[GGA-PBEsol] Co3Rh5 [P4/mmm, tetragonal]: net moment = 0.62 μB/atom
[HSE] Fe5Pt4Ni [P4/mmm, tetragonal], -1.5% uniaxial strain along [001]: net moment = 1.92 μB/atom
[vdW-DF] Ti3GaC [Pm-3m, cubic]: lowest optical phonon at the zone centre (negative if imaginary) = 138.9 cm⁻¹
[r²SCAN] Ca2TiRh3 [R-3m], +1.2% biaxial strain in the (11-20) plane: strain normal to the (11-20) plane = -0.977 %
[r²SCAN] CrNb3C2N2 [P3m1, trigonal]: density = 7.604 g/cm³, mean distance to the nearest neighbour = 2.164 Å, lattice constant a = 2.930 Å, lattice constant c = 11.24 Å, mean distance from the Cr site to its 6 nearest neighbours = 2.095 Å
[SevenNet-l3i5 (machine-learned potential)] Sn2LaTaO6 [R-3]: energy of formation = -2.29 eV/atom
[MS1] Sc3IrZn2 [I4/mmm, tetragonal], I4/mmm order with 56% unlike pairs (remark: doubtful: it includes the strain energy of another functional's geometry): energy of formation = -0.63 eV/atom
[rev-vdW-DF2] ZnAs2Te [R3m, rhombohedral], +0.5% biaxial strain in the (0001) plane: volume = 25.6 Å³/atom
[r²SCAN] Pb3Si3N8 [P-6, hexagonal]: volume = 13.8 Å³/atom
[r²SCAN] NbVO5 [P4/nmm, tetragonal], -1% uniaxial strain along [001]: energy relative to the unstrained cell = 0.514 meV/atom, uniaxial stress, positive in tension = -0.967 GPa
[MS1] K2NaLaF6 [P4/mcc]: energy of formation = -3.24 eV/atom
[DFT-LDA] C34H28N4 [C2/m], at 3 GPa: volume = 7.7 Å³/atom; vs experiment: C34H28N4 (C2/m) at ambient pressure: volume = 10.25 Å³/atom (296 K, diffraction)
[DD-r2SCANH+SOC] NaNCO [Cmcm]: calculated band gap = 8.71 eV
[r²SCAN] Ba3Nb2TiO9 [P-3m1, trigonal], at 10 GPa: volume = 12.8 Å³/atom
[GGA-PBEsol] Ta2TiO6 [C2/m, monoclinic], C2/m order with 33% unlike pairs (remark: doubtful): energy relative to the C2/m order with 67% unlike pairs = -2.671 meV/atom
[r²SCAN] SrHgGeSe4 [Ama2, orthorhombic], at 2 GPa: longest distance from Sr to its first shell of neighbours = 3.268 Å, change in volume = -5.270 %
[GGA-PBEsol] MgZn3Se4 [Cm, monoclinic], Cm order with 46% unlike pairs: energy relative to the Cm order with 42% unlike pairs = -1.460 meV/atom
[GGA-PBEsol] TiNb2Mo3 [Cmmm], +1.5% biaxial strain in the (010) plane, other dimensions held: density of states within about 0.2 eV of the Fermi level = 1.067 states/eV per atom, energy relative to the unstrained cell = 9.066 meV/atom, mean in-plane stress, positive in tension = 6.430 GPa
[mTASK] SnO [Pmn21], +6.75% shear strain between [100] and [001]: mean electron mass = 0.37 m_e
[r²SCAN] Ni4BSi [P4/mmm, tetragonal]: density of states within about 0.2 eV of the Fermi level = 0.289 states/eV per atom
[LAK] Ag3In2 [P-3m1, trigonal]: density of states within about 0.2 eV of the Fermi level = 0.250 states/eV per atom
[HISS] B20 RuSi, +0.75% biaxial strain in the (111) plane (remark: doubtful: the k-points may have missed a band edge, or a crossing of bands): calculated band gap = 1.00 eV; vs experiment: unstrained RuSi (P213): band gap = 0.31 eV (activated resistivity)
[r2SCAN+D3(BJ)] Ga2BPAs2 [Imm2, orthorhombic], +2% biaxial strain in the (001) plane: hole mass (harmonic mean over directions) = 0.187 m_e, energy relative to the unstrained cell = 7.694 meV/atom, mean in-plane stress, positive in tension = 3.267 GPa
[MACE-MPA-0 (machine-learned potential)] NiCu9 [Cm, monoclinic], -1% uniaxial strain along [001]: volume = 11.9 Å³/atom